MgPt2Si2 (No. 12) was studied in r2SCAN+SOC, where its mean density of states in a window of roughly ±0.2 eV centred on E_F equals 0.267 states/eV per atom. BaHOI (No. 186) (at 1.5 GPa) was studied in DFT-HSE06, where its theoretical minimum direct energy gap equals 5.095 eV. Within DFT (LDA), CoC2N2S2 (No. 12) (at 0.5 GPa) is found to have a maximum local spin moment of 0.648 Bohr magnetons. Measurements on CoC2N2S2 (C2/m) find an ordered moment of 3.02 μB (for Co, at 1.5 K, by neutron diffraction, on a powder). BaAgGe (No. 129) was studied in DFT-r2SCAN, where its (ρλ)_c equals 222.2 10⁻¹⁶ Ω m². Al4N3P (No. 6) (-1.5% biaxial strain parallel to (001)) was studied in DFT-PBEsol (remark: without LO-TO splitting), where its highest phonon wavenumber at q = 0 (without LO–TO splitting) equals 725 cm-1. RbKBr2 (No. 225) was studied in DFT-HSE06, where its softest optical mode frequency at q = 0 (negative if unstable) equals 70.78 cm-1. Cr2InGaO8 (No. 44) was studied in HISS, where its average volume per atom equals 10.1 Å³/atom. Rh4Cu (No. 87) was studied in DFT (LDA), where its mean density of states in a window of roughly ±0.4 eV centred on E_F equals 1.227 states/eV per atom. Zr3MoRu2 (No. 123) was studied in DFT-PBEsol, where its softest optical mode frequency at q = 0 (negative if unstable) equals 86.13 cm-1. CaAu2Ge2 (No. 139) was studied in DFT-r2SCAN, where its mean density of states in a window of roughly ±0.2 eV centred on E_F equals 0.284 states/eV per atom. Within DFT-r2SCAN, CsRbSe2 (Pmc21) is found to have an electron band mass of 1.18 m₀. ScSb2SeS3Br (No. 8) was studied in optB88-vdW (remark: doubtful: it includes the strain energy of another functional's geometry), where its enthalpy of formation equals -1.01 eV/atom.